tetragonal LaIr2B2C (100) surface (space group I4/mmm, no. 139), 9.6 Å thick / rev-vdW-DF2 / work function Φ 4.4 eV
Fe2Ge, (110) film, thickness of about 11 Å, with substitution of the outermost Fe by Co / GGA-PBEsol / calculated band gap 0.0 eV
trigonal ZrNb2MoS8 (space group P3m1, no. 156), neutral molybdenum antisite on the niobium site (site 2 of 2), cell size N_atoms = 36 / HSE (remark: doubtful) / M_tot per cell 4.285 μB
AuAg4Sn, (010) film, about 9 Å thick, orientation given in the ordered crystal's axes, with indium in place of the outermost tin / HSE / calculated band gap 0.0 eV
orthorhombic Cr3GeC (space group Cmcm, no. 63), gallium atom occupying a germanium lattice site, sublattice concentration 1/6 / r²SCAN (remark: doubtful: the cell isn't fully relaxed) / density of states N(E) averaged over approximately EF ± 0.4 eV 0.581 states/eV per atom / spin polarization near EF 7.13 % / M_tot per cell 17.68 μB / largest atomic spin magnetic moment 2.103 μB
tetragonal MnGaSi (space group I4/mmm, no. 139), neutral oxygen in an interstitial position, cell size N_atoms = 30 / SG4 / density of states N(E) averaged over approximately EF ± 0.4 eV 0.594 states/eV per atom
triclinic NbS2F2 (space group P-1, no. 2) / HISS / calculated direct band gap 3.317 eV / hole effective mass mh* harmonically averaged over directions 3.767 mₑ
orthorhombic LaCeCoNiN (space group Imma, no. 74) / r²SCAN (remark: doubtful) / V/N 18 A^3/atom
trigonal KCdSbCl6 (11-20) surface (space group P312, no. 149), 3.4 Å thick / N12 / conduction band minimum below the vacuum level 4.2 eV
cubic TaRu2Fe (space group Fm-3m, no. 225), neutral ruthenium antisite on the tantalum site, cell size N_atoms = 32 / TM / density of states N(E) averaged over approximately EF ± 0.4 eV 0.708 states/eV per atom / spin polarization near EF -21.03 % / M_tot per cell 37.96 μB / largest atomic spin magnetic moment 3.242 μB
tetragonal Ta8Ni (110) surface (space group I4/mmm, no. 139), 6.7 Å thick / HSE / calculated band gap 0.0 eV
monoclinic Hf2Se3 (space group P21/m, no. 11), neutral selenium-site vacancy (5-fold site), cell size N_atoms = 30 / HSE (remark: doubtful: the step to a band edge, which was taken from another method's bands, may not hold here) / calculated HOMO-LUMO energy gap ΔEHL 0.080 eV
tetragonal ScFeAl2 (space group P4/mmm, no. 123), neutral scandium antisite on the aluminum site, 32 atoms per supercell, pure elements as reference / HSE (remark: doubtful: it includes the strain energy of another functional's geometry) / ΔEf -0.4 eV
β-BiTaO4, antimony atom occupying a bismuth lattice site (site 2 of 2), sublattice concentration 1/4 / HSE / lattice parameter along the a axis 5.576 Å / unit-cell edge length b 7.674 Å / lattice constant c 7.880 Å / average distance from the dopant site to its 7 nearest neighbors 2.459 Å / relative change in volume per atom 0.331 %
tetragonal Mn4Co3Ni (110) surface (space group P4/mmm, no. 123), 4.0 Å thick / HSE / density of states N(E) averaged over approximately EF ± 0.2 eV 0.266 states/eV per atom / spin polarization near EF 8.22 % / largest atomic spin magnetic moment 4.300 μB
hexagonal HfRhGe (10-10) surface (space group P-62m, no. 189), 11.3 Å thick / HSE / work function Φ 3.9 eV
orthorhombic Ta2CN (110) surface (space group Cmc21, no. 36), 12.4 Å thick / r2SCAN+SOC / calculated band gap 0.0 eV
orthorhombic Hf2TaMoNb2 (space group Imma, no. 74) / TM / density of states N(E) averaged over approximately EF ± 0.4 eV 1.300 states/eV per atom
monoclinic Pb3CdSn2Te6 (space group Pm, no. 6), neutral tellurium-site vacancy (next to 3 Pb and 3 Sn), 24 atoms per supercell, pure elements as reference / GGA-PBEsol / ΔEf 1.9 eV
cubic CrIr3 (space group Pm-3m, no. 221), niobium atom occupying a chromium lattice site, sublattice concentration 1/8 / r²SCAN / density of states N(E) averaged over approximately EF ± 0.4 eV 0.702 states/eV per atom / spin polarization near EF 34.79 % / largest atomic spin magnetic moment 2.483 μB
6H-PbI2 (space group P3m1) / rev-vdW-DF2 / formation energy -0.9 eV atom⁻¹ [expt.: PbI2 (P-3m1): formation enthalpy -175.5 kJ/mol (standard enthalpy quoted from a thermochemical table)]
tetragonal Lu2Cu2In (100) surface (space group P4/mbm, no. 127), 7.2 Å thick / r²SCAN / work function Φ 3.4 eV
Sc3RuAl2 (space group P4/mmm), Ni substituting for Ru, 1 in 4 / vdW-DF-cx / density of states N(E) averaged over approximately EF ± 0.4 eV 0.466 states/eV per atom
trigonal Sn5Te7 (space group P-3m1, no. 164), indium atom occupying a tin lattice site (site 2 of 3), sublattice concentration 1/15 / r²SCAN / density of states N(E) averaged over approximately EF ± 0.4 eV 0.450 states/eV per atom